Within rVV10, corundum-type O$_{3}$Ti$_{2}$ (R$\bar{3}$c) (uniaxial strain ε = +1% along [0001]) is found to have a V/N of 10.7 Å³ per atom. Experiment gives unstrained O3Ti2 (R-3c) a volume of 10.44 Å³/atom (diffraction).
Within HSEsol, ordered Ga$_{0.5}$Al$_{0.5}$As (P3m1) (ordering with P3m1 symmetry, 50% of pairs unlike) (remark: doubtful: it includes the strain energy of another functional's geometry) is found to have a total energy minus that of the P3m1 configuration in which 33% of pairs are unlike of 0.765 meV per atom.